Simulation summary

| Formula | Symmetry | Functional | Volume [Å³/atom] | observed |
|---|---|---|---|---|
| Ag<sub>5</sub>CaF<sub>8</sub> | I-4, No. 82 | DFT-r2SCAN | 14 | - |
| Cu<sub>5</sub>Ni<sub>2</sub>La<sub>4</sub> | P2/m, No. 10 | DFT-r2SCAN | 21 | - |
| Fe<sub>2</sub>LiP<sub>3</sub>O<sub>10</sub> | P2<sub>1</sub>/m, No. 11 | r²SCAN+U | 11 | - |
| NaFrF<sub>2</sub> | P4/nmm, No. 129 | DFT-r2SCAN | 20 | - |
| NpCaLi<sub>2</sub>Se<sub>4</sub> | P2/m, No. 10 | DFT-r2SCAN | 24 | - |
| InAu<sub>3</sub>Mg<sub>2</sub>Gd<sub>3</sub> | Amm2, No. 38 | DFT-r2SCAN | 23 | - |
| SnMgCs<sub>2</sub> | Cmcm, No. 63 | DFT-r2SCAN | 48 | - |
| Pu2F5 | C2/c | DFT-r2SCAN | 15 | - |
| VAcO<sub>4</sub> | I4<sub>1</sub>/amd, No. 141 | DFT-r2SCAN | 16 | - |
| Bi<sub>4</sub>Sn<sub>3</sub> | P-43m, No. 215 | r²SCAN+rVV10 | 37 | - |
| Pa<sub>2</sub>CoBiO<sub>8</sub> | I-4, No. 82 | r²SCAN+U | 13 | - |
| SnPuHgCl<sub>6</sub> | P312, No. 149 | r²SCAN+rVV10 | 30 | - |
| Fe5Cu | Cmmm | DFT-r2SCAN | 12 | - |
| AmPaO<sub>4</sub> | P4/mmm, No. 123 | DFT-r2SCAN | 13 | - |
| SrPdO<sub>5</sub>As | C2/c, No. 15 | DFT-r2SCAN | 14 | - |
| Ni3SnSe4 | C2 | DFT-r2SCAN | 21 | - |
| Ba<sub>8</sub>AsN<sub>4</sub> | C2/m, No. 12 | r²SCAN+rVV10 | 33 | - |
| La2Ag2Ti3O10 | I4/mmm | DFT-r2SCAN | 12 | volume = 12.43 Å³/atom (diffraction) |
| In<sub>4</sub>PtRh<sub>3</sub> | I4/mmm, No. 139 | DFT-r2SCAN | 17 | - |
| Au<sub>6</sub>RhMg<sub>5</sub> | Immm, No. 71 | DFT-r2SCAN | 17 | - |
| UFr<sub>2</sub>S<sub>3</sub> | C2/m, No. 12 | r²SCAN+rVV10 | 34 | - |
| UCuRbSe<sub>4</sub> | P2<sub>1</sub>/m, No. 11 | r²SCAN+rVV10 | 26 | - |
| Co15O28 | P-1 | r²SCAN+U | 10 | - |
| ReLiNa<sub>2</sub>K<sub>2</sub>O<sub>6</sub> | C2/m, No. 12 | DFT-r2SCAN | 13 | - |